DFT results

When LiSiNO [R3m] is calculated with GGA-PBEsol, the static permittivity is 6.9. We ran PET-MAD-S 1.6 (machine-learned potential) on pyrite FeS2 [Pa-3] (at 15 GPa) and found that its volume is 12.1 Å³ per atom. Experimentally, FeS2 (Pa-3) at ambient pressure has a volume of 13.24 Å³/atom (diffraction). When PtLa2Te [R-3m] is calculated with AM05, the density of states within about 0.2 eV of the Fermi level is 0.583 states/eV per atom and the mean Fermi velocity is 2.842 10⁵ m/s. We ran DFT-LDA on Mg2SiTe4 [I-42m] and found that its mean electron mass is 0.65 electron masses. We ran CHGNet 0.3.0+D3(BJ) (machine-learned potential) on WPbBaO6 [P312] (remark: without LO-TO splitting) and found that its top optical phonon is 664 cm⁻¹. We ran DD-r²SCANH on Al6PAs5 [C222] ((001) in-plane biaxial strain of +1.5%) and found that its computed smallest direct gap is 2.108 eV. When BaRaSe2 [R-3m] is calculated with optB88-vdW, the computed smallest direct gap is 2.220 eV. We ran HSE on PbNi3 [P63/mmc] and found that its density of states within about 0.2 eV of the Fermi level is 0.343 states/eV per atom, its shear modulus (Hill average) is 59.15 GPa, its Young's modulus (Hill average) is 158.0 GPa, its elastic constant C11 is 249.8 GPa, its elastic constant C12 is 113.8 GPa and its elastic constant C13 is 111.0 GPa. When AlGa2InP4 [P3m1] is calculated with PBE0, the computed band gap is 2.56 eV. When In2AgCa [R3m] is calculated with HSE, the density of states within about 0.2 eV of the Fermi level is 0.308 states/eV per atom and the mean Fermi velocity is 9.148 10⁵ m/s. We ran BEEF-vdW on TlAsF6 [R-3] ((11-20) in-plane biaxial strain of -3%) and found that its volume is 16.6 Å³ per atom. When In2Zn2CdO6 [R3m] is calculated with GGA-PBEsol, the hole mass (harmonic mean over directions) is 1.034 m_e, the shear modulus (Hill average) is 36.42 GPa, the Young's modulus (Hill average) is 100.4 GPa, the elastic constant C11 is 200.5 GPa and the elastic constant C12 is 133.9 GPa. When Au4Nb [C2/m] is calculated with GGA-PBEsol, the volume is 17.0 Å³ per atom. We ran HSE on Sc2SeI4 [I4/mmm] and found that its computed band gap is 0.00 eV. We ran r²SCAN on AlIn4N3Sb2 [Cm] and found that its mean distance from N to its 4 nearest neighbours is 2.159 Å. We ran rev-vdW-DF2 on AgSrI3Br3 [P1] (remark: doubtful: it includes the strain energy of another functional's geometry) and found that its energy of formation is -1.04 eV per atom.